| Crystal | Space group | Case | measured | Method | Volume [Å³ per atom] |
|---|---|---|---|---|---|
| CrSeI | F-43m, cubic | - | - | r2SCAN meta-GGA | 27.8 |
| Ir₃Nb | Pm-3m, cubic | - | volume = 14.75 Å³/atom (diffraction) | r2SCAN meta-GGA | 14.8 |
| BiCe₄N₂Te | P4mm, tetragonal | - | - | DFT (PBE) | 25.2 |
| Rb3Pt2Sc3S10 | Cm | - | - | r²SCAN+rVV10 | 24.9 |
| CsFeNbO4 | I-4 | - | - | DFT (PBE) | 22.9 |
| Be₂NiTm | R-3m, rhombohedral | - | - | DFT (PBE) | 13.3 |
| K2Zr(BO3)2 | R-3m | - | volume = 12.83 Å³/atom (diffraction) | r²SCAN+rVV10 | 12.6 |
| SnIrZrLi | F-43m, cubic | - | - | DFT (PBE) | 17.1 |
| MnCuKS₂ | I-4m2, tetragonal | - | - | r2SCAN meta-GGA | 20.4 |
| PtOsTi₆ | Pm-3, cubic | - | - | DFT (PBE) | 15.9 |
| TlPbLaSe6 | I422 | - | - | r2SCAN meta-GGA | 28.5 |
| NaLiBa2H6 | P4mm | - | - | r2SCAN meta-GGA | 16.2 |
| (CH₃N₂S)(SCN) | P1, triclinic | - | - | r²SCAN+D4 | 14.2 |
| MgFeCrO4 | Imma | - | - | DFT (PBE) | 10.5 |
| Mo₃Ta₂ | I4/mmm, tetragonal | spin-paired calculation | - | r²SCAN+rVV10 | 16.3 |
| HeMn₂F₆ | C2, monoclinic | - | - | r²SCAN+U | 12.7 |